- K2SrNiN6O12 [Fm-3, cubic], at 3 GPa: PBEsol atomic volume 12.0 Å³ per atom; vs expt.: K2SrNiN6O12 (Fm-3) at ambient pressure: volume = 13.18 Å³/atom (diffraction)
- SnSSe [R3m, rhombohedral], on the lattice of WSSe: LDA N(E) within ~0.2 eV of EF 0.588 states/eV per atom, average vF 7.122 10⁵ m/s
- InGaSSe [P3m1, trigonal], +1.5% biaxial strain in the (0001) plane: PBE+D3(BJ) (0001) out-of-plane strain -1.101 %
- ReAg [Cmmm, orthorhombic]: PBE atomic volume 16.3 Å³ per atom
- PtNiGe2 [P21/c, monoclinic], -3.6% uniaxial strain along [001]: r2SCAN (remark: doubtful) strain energy 10.32 meV per atom
- ZnGe2O5 [P-1, triclinic]: PBEsol ΔEf -1.67 eV/atom
- GaAlP2 [P3m1]: GFN1-xTB (tight binding) atomic volume 21.9 Å³ per atom
- Cu2AgZn [Fm-3m, cubic]: PET-OMAD-S (machine-learned potential) ΔEf 0.02 eV/atom
- MnCo2 [P-3m1, trigonal]: PBEsol calculated density 9.480 g/cc, mean NN distance 2.408 Å, unit-cell edge length a 2.423 Å, lattice parameter c 5.953 Å, average Mn-site bond length (12 nearest neighbors) 2.415 Å
- TiTaRuCo [P4mm, tetragonal]: PBE N(E) within ~0.2 eV of EF 0.696 states/eV per atom, average vF 3.106 10⁵ m/s, DOS spin polarization near EF 27.77 %, highest spin moment of any atom 1.304 μ_B, orientationally averaged unscreened plasma frequency 4.165 eV, ab-plane unscreened plasma frequency 4.276 eV
- SrLuCuS3 [Cmcm, orthorhombic], +3% biaxial strain in the (001) plane: PET-OMAD-S (machine-learned potential) atomic volume 21.3 Å³ per atom; vs expt.: unstrained SrLuCuS3 (Cmcm): volume = 21.15 Å³/atom (298 K, diffraction)
- B2 CoSi: PBE (remark: doubtful) total magnetic moment per atom 0.31 μB/atom
- rock-salt PbSe [Fm-3m], -2% uniaxial strain along [111]: PET-OMAD-S (machine-learned potential) atomic volume 28.3 Å³ per atom; vs expt.: unstrained PbSe (Fm-3m): volume = 28.67 Å³/atom (298 K, diffraction)
- Tl2O3 [R-3c]: SevenNet-0 (machine-learned potential) ΔEf -0.68 eV/atom; vs expt.: Tl2O3 (Mn2O3 type (D5_3), Ia-3): formation enthalpy = -394.6 kJ/mol (298 K)
- NbSi2C3 [P3m1, trigonal], -1.2% biaxial strain in the (11-20) plane: LDA N(E) within ~0.4 eV of EF 0.299 states/eV per atom, strain energy 4.816 meV per atom, half-trace of the in-plane stress tensor (compression negative) -5.667 GPa
- SrAgAs [P63/mmc, hexagonal], -2.4% uniaxial strain along [1-100]: LDA frequency of the lowest Γ-point optical mode (negative values denote imaginary frequencies) 47.12 1/cm